Simulation summary

- α-Ta$_{2}$C [No. 164]: vdW-DF3-opt2 volume 13.8 Å³ per atom [experiment: volume 13.77 Å³/atom (293 K, diffraction)]
- cubic SrTiO3 [Pm-3m], +1.2% biaxial strain in the (111) plane: mBEEF volume 12.2 Å³ per atom [experiment: unstrained SrTiO3 (Pm-3m): volume 11.91 Å³/atom (diffraction)]
- CdHfPd$_{2}$ [No. 225]: r²SCAN volume 17.3 Å³ per atom
- Si$_{5}$CSn$_{4}$ [No. 160], (11$\bar{2}$0) in-plane biaxial strain of +1%: PET-OMAD-S (machine-learned potential) volume 23.5 Å³ per atom